{"compound": "baddeleyite-type titania", "space_group": "P2_1/c", "system": "Nb on the Ti site, 25% Nb", "method": "PBE", "net spin moment of the cell [μB]": 0.993, "largest spin moment on one atom [μB]": 0.267}
{"compound": "ordered Sc0.5Al0.5N", "space_group": "C2/m", "system": "neutral Al-on-Sc antisite, under +1% of biaxial strain in the (11-20) plane ({110} on the underlying cubic axes), 36-atom cell, from the pure elements", "method": "PET-MAD-S 1.6 (machine-learned potential)", "formation energy [eV]": 1.9}
{"compound": "LuThAl6", "space_group": "P-6m2", "method": "PBEsol", "density of states within about 0.4 eV of the Fermi level [states/eV per atom]": 0.338, "shear modulus (Hill average) [GPa]": 47.80, "Young's modulus (Hill average) [GPa]": 120.8, "highest zone-centre vibration of the computed cell [cm⁻¹]": 328.4, "Poisson's ratio (Hill average)": 0.264, "longitudinal speed of sound in a polycrystal [km/s]": 4.979}
{"compound": "MoS4Zr", "space_group": "P-6m2", "method": "PBE+D3(BJ)", "density of states within about 0.4 eV of the Fermi level [states/eV per atom]": 0.184}
{"compound": "NbO8Si2Y", "space_group": "I-4m2", "system": "Ga on the Si site (site 1 of 2), 12.5% Ga", "method": "PBE", "lattice constant a [Å]": 6.765, "lattice constant c [Å]": 6.041, "mean distance from the doped site to its 4 nearest neighbours [Å]": 1.829, "change in volume per atom [%]": 1.830}
{"compound": "Al3Ga3La2Pd4", "space_group": "P6/mmm", "method": "PBEsol", "formation energy [eV/atom]": -0.8}
{"compound": "epsilon-elemental iron(0001) slab", "system": "5.8 Å film", "method": "PBE", "remark": "doubtful", "surface energy [J/m2]": 2.8, "experiment": "Fe (bcc, Im-3m): mean surface energy 2.1 J/m²"}
{"compound": "La5O9Y", "space_group": "Cm", "method": "PBE", "computed widest gap near the Fermi level [eV]": 3.904, "computed gap between filled and empty levels [eV]": 3.904}
{"compound": "Li2HfO3 (lithium metahafnate)", "space_group": "C2/c", "system": "(010)-oriented surface, 8.9 Å film", "method": "PBEsol", "mean distance to the nearest neighbour [Å]": 1.942, "distance between the film's outermost nuclei [Å]": 7.787, "shortest distance between two atoms [Å]": 1.910}
{"compound": "TiAl2", "space_group": "I41/amd", "method": "EAM (force field)", "volume [Å³/atom]": 17, "experiment": "TiAl2 (Cmmm): volume 16.09 Å³/atom (diffraction)"}
{"compound": "SSeW", "space_group": "R3m", "system": "ultrathin sheet, 4 layers", "method": "revPBE", "computed band gap [eV]": 0.0, "experiment": "SSeW (R3m): optical gap 1.84 eV (film, 1 layer, photoluminescence band centre)"}
{"compound": "zinc-blende tantalum monocarbide", "system": "neutral F at an interstitial site, 32-atom cell", "method": "PBE", "largest shift of a host atom [Å]": 0.083}
{"compound": "rock-salt strontia", "space_group": "Fm-3m", "method": "PBEsol", "lattice constant a [Å]": 5.133, "density [g/cm³]": 5.089, "mean distance to the nearest neighbour [Å]": 2.566, "shortest distance between two atoms [Å]": 2.566, "experiment": "a = 5.16 Å (cubic), density 5.1 g/cm³ (rock-salt)"}
{"compound": "ordered Mg0.5Zn0.5F2(100) slab", "space_group": "Cmmm", "system": "6.7 Å film", "method": "PBE0@PBE", "ionization energy [eV]": 11.4}
{"compound": "Al2As3B(11-20) slab", "space_group": "P3m1", "system": "7.7 Å film", "method": "SCAN", "computed band gap [eV]": 1.1}
{"compound": "As2Cs2Si", "space_group": "Ibam", "system": "Sn on the As site, 25% Sn", "method": "PBEsol", "lattice constant a [Å]": 7.643, "lattice constant b [Å]": 14.73, "lattice constant c [Å]": 6.594, "mean distance from the doped site to its 2 nearest neighbours [Å]": 2.634, "change in volume per atom [%]": 6.116}
{"compound": "ordered WGe0.5Si1.5", "space_group": "P2/m", "system": "neutral Si-on-Ge antisite, 24-atom cell, from the pure elements", "method": "PBEsol", "formation energy [eV]": -0.7}
{"compound": "Al3As4Ga2Sb(11-20) slab", "space_group": "R3m", "system": "6.1 Å film", "method": "PBEsol", "electron affinity [eV]": 5.0}
{"compound": "layered Li2MnO3", "space_group": "C2/m", "system": "neutral Mn-on-Li antisite (site 2 of 3), 36-atom cell", "method": "LDA", "remark": "doubtful: the moment doesn't fit the electron count, so bands are partly filled on this k-mesh", "net spin moment of the cell [μB]": 4.987, "largest spin moment on one atom [μB]": 3.516}
{"compound": "ordered SrSe0.5S0.5", "space_group": "P4/mmm", "method": "GW (G₀W₀@PBE)", "computed band gap [eV]": 3.7}
{"compound": "K2WO4 (potassium wolframate)", "space_group": "P-1", "system": "Nb on the W site, 1 in 4", "method": "revTPSS", "computed widest gap near the Fermi level [eV]": 4.162, "computed gap between filled and empty levels [eV]": 0.415}
{"compound": "cubic argentous oxide(111) slab", "system": "5.4 Å film", "method": "r2SCAN", "mean distance to the nearest neighbour [Å]": 2.063, "distance between the film's outermost nuclei [Å]": 4.171, "shortest distance between two atoms [Å]": 2.034}
{"compound": "CdPbSeTe(11-20) slab", "space_group": "R3m", "system": "6.4 Å film", "method": "rev-vdW-DF2", "surface energy [J/m2]": 0.4}
{"compound": "NbO4W", "space_group": "P-42_1m", "method": "r2SCAN", "formation energy [eV/atom]": -2.4}
{"compound": "ordered KBa1.5Ca1.5", "space_group": "R3m", "method": "LAK", "density of states within about 0.4 eV of the Fermi level [states/eV per atom]": 1.363}
{"compound": "B20 NiSi", "space_group": "P213", "system": "(001) surface, 8.9 Å film", "method": "PBEsol", "mean distance to the nearest neighbour [Å]": 2.310, "distance between the film's outermost nuclei [Å]": 7.633, "shortest distance between two atoms [Å]": 2.256}
{"compound": "Al2CTe", "space_group": "R3m", "method": "PBEsol", "elastic constant C44 [GPa]": 18.96}
{"compound": "Al2As5Ga2In", "space_group": "Cm", "system": "neutral As monovacancy (next to 4 Ga), 30-atom cell, from the pure elements", "method": "rev-vdW-DF2", "remark": "doubtful: it includes the strain energy of another functional's geometry", "formation energy [eV]": 2.7}
{"compound": "BaMn2P2", "space_group": "I4/mmm", "system": "(101) surface, 7.2 Å film", "method": "PBE", "remark": "doubtful: it includes the strain energy of another functional's geometry", "surface energy [J/m2]": 1.0}
{"compound": "Si4TiV(010) slab", "space_group": "P2/c", "system": "16.9 Å film", "method": "rev-vdW-DF2", "density of states within about 0.2 eV of the Fermi level [states/eV per atom]": 0.643}
{"compound": "WMoS3Se", "space_group": "Cm", "system": "neutral Mo vacancy, 36-atom cell, from the pure elements", "method": "PBE", "remark": "doubtful: it includes the strain energy of another functional's geometry", "formation energy [eV]": 6.2}
{"compound": "beta-Si3N4", "space_group": "P63/m", "system": "Al substituting for Si, 1 in 12", "method": "PBE", "remark": "doubtful: it includes the strain energy of another functional's geometry", "substitution energy [eV]": 1.1}